Compound  Space group  System  Method  Result  measured
malayaite (CaSnSiO5)  -  -  LDA  lattice constant a 6.599 Å; lattice constant b 8.833 Å; lattice constant c 7.082 Å; cell angle β 113.29 degrees  a = 6.668 Å (X-ray diffraction, on the paper's own axes)
c-BP  -  -  revPBE+D3  electronic permittivity 9.14  electronic permittivity = 7.8 (300 K)
lutetium iron oxide LuFe2O4  R-3m, #166  -  PBE  formation energy -2.0 eV/atom  -
NaInO2  R-3m  -  r2SCAN  volume 12 Å³/atom  -
θ-CuAl2  -  -  vdW-DF3-opt2  volume 15 Å³/atom  volume = 14.96 Å³/atom (diffraction)
RuSe2  Pa-3  on the r2SCAN structure  LAK  calculated band gap 0.7 eV  band gap = 0.9 eV
half-Heusler ZrNiSn  F-43m, #216  -  PBE  elastic constant C33 233 GPa; elastic constant C44 67.1 GPa; elastic constant C66 67.1 GPa  -
α-CoI2  -  -  vdW-DF-cx  net magnetic moment 0.3 μB/atom  -
scheelite SrWO4  I41/a  -  r2SCAN  cohesive energy 6.39 eV per atom  -
sphalerite (ZnS)  -  -  LDA  lattice constant a 5.297 Å  a = 5.41 Å (quoted from Landolt-Börnstein)
zirconium iodide ZrI3  Pmmn, #59  -  r2SCAN  cohesive energy 3.50 eV per atom  -
zircon-type LuPO4  -  -  vdW-DF3-opt2  isotropic shear modulus 72.4 GPa; isotropic Young's modulus 188 GPa; isotropic Poisson's ratio 0.300; elastic constant C11 297 GPa; elastic constant C12 31.8 GPa; elastic constant C13 103 GPa  shear modulus = 73.3 GPa (Hill average of elastic constants measured by Brillouin scattering), Young's modulus = 192.1 GPa (Hill average of elastic constants measured by Brillouin scattering), Poisson's ratio = 0.31 (Hill average of elastic constants measured by Brillouin scattering), C11 = 320 GPa (Brillouin scattering), C12 = 36 GPa (Brillouin scattering), C13 = 115 GPa (Brillouin scattering)
wurtzite-stannite Cu2CdGeS4  -  -  HSEsol  volume 19 Å³/atom  volume = 19.85 Å³/atom (diffraction)
strontium gallium oxide SrGa2O4  P21/c, #14  -  r2SCAN0  volume 14 Å³/atom  volume = 14.42 Å³/atom (diffraction)
copper tin sulfide Cu2SnS3  Cc, #9  -  B3LYP  calculated band gap 0.9 eV  -
V  Im-3m, #229  -  revTPSS  volume 13 Å³/atom  volume = 13.89 Å³/atom (diffraction)
CsH2PO4  P21/m  -  r2SCAN  isotropic shear modulus 10.6 GPa; isotropic Young's modulus 27.8 GPa; isotropic Poisson's ratio 0.307; elastic constant C11 82.9 GPa; elastic constant C12 12.7 GPa; elastic constant C13 10.1 GPa  -
Sr  Fm-3m, #225  -  LDA  isotropic shear modulus 8.14 GPa; isotropic Young's modulus 20.5 GPa; isotropic Poisson's ratio 0.260; elastic constant C11 17.5 GPa; elastic constant C12 12.6 GPa; elastic constant C13 12.6 GPa  shear modulus = 6.03 GPa, Young's modulus = 15.69 GPa (fcc), Poisson's ratio = 0.28 (fcc, polycrystal, derived from measured elastic moduli), C11 = 14.7 GPa (single crystal, 298 K), C12 = 9.9 GPa (single crystal, 298 K)
2-MnP4  P-1, #2  -  RPBE  spin moment of Mn 0.00 μB  -
Bi12TiO20  I23  -  r2SCAN+D4  formation energy -1.5 eV/atom  -
potassium chloride KCl  -  -  revPBE+D3  isotropic shear modulus 9.21 GPa; isotropic Young's modulus 23.3 GPa; isotropic Poisson's ratio 0.267; elastic constant C11 42.1 GPa; elastic constant C12 4.0 GPa; elastic constant C13 4.0 GPa  shear modulus = 9.5 GPa (rock salt, 295 K, Hill average from single-crystal elastic constants, ultrasonic pulse), Young's modulus = 24.1 GPa, Poisson's ratio = 0.278 (rock salt, 295 K, Hill average from single-crystal elastic constants, ultrasonic pulse), C11 = 40.69 GPa (cubic, single crystal, 298 K), C12 = 7.04 GPa (single crystal, 298 K)
tungsten boride W5B21  P63/m, #176  -  optB88-vdW  bulk modulus 278 GPa  -
C15 TaCo2  Fd-3m  -  revPBE+D3  net magnetic moment 0.2 μB/atom  -
magnesite (MgCO3)  R-3c, #167  -  HSEsol  elastic constant C33 160 GPa; elastic constant C44 59.9 GPa; elastic constant C66 96.7 GPa  C33 = 156 GPa (magnesite), C44 = 58.4 GPa (Brillouin scattering), C66 = 93 GPa (Brillouin scattering)
monoclinic ZrO2  P21/c  -  PBE  calculated band gap 3.6 eV  band gap = 5.5 eV
lead oxide Pb2O3  P21/c, #14  structure relaxed at the r²SCAN level  G0W0@r2SCAN, plus r2SCAN's shift by spin-orbit coupling  calculated least direct gap 2.29 eV  -
scheelite-type HfGeO4  -  -  revTPSS  elastic constant C33 345 GPa; elastic constant C44 77.1 GPa; elastic constant C66 91.6 GPa  -
cotunnite-type CaH2  Pnma, #62  -  r2SCAN+rVV10  calculated band gap 3.5 eV  -
wurtz-stannite Cu2ZnSiS4  -  -  PBE+D3  lattice constant a 7.274 Å; lattice constant b 6.373 Å; lattice constant c 6.097 Å  a = 7.437, b = 6.4, c = 6.139 Å (single crystal, 296 K, single-crystal X-ray diffraction, on the paper's own axes)
scheelite-type BaMoO4  I41/a, #88  -  B3LYP  calculated band gap 5.9 eV  optical gap = 4.43 eV (at an unstated temperature, by optical absorption, on a single crystal)
rocksalt EuO  -  -  rVV10  isotropic shear modulus 64.8 GPa; isotropic Young's modulus 162 GPa; isotropic Poisson's ratio 0.246; elastic constant C11 218 GPa; elastic constant C12 50.2 GPa; elastic constant C13 50.2 GPa  C11 = 192 GPa (78 K), C12 = 42.5 GPa (78 K)
antifluorite Na2S  Fm-3m, #225  -  LDA  elastic constant C33 61.0 GPa; elastic constant C44 19.9 GPa; elastic constant C66 19.9 GPa  C44 = 21.3 GPa (antifluorite)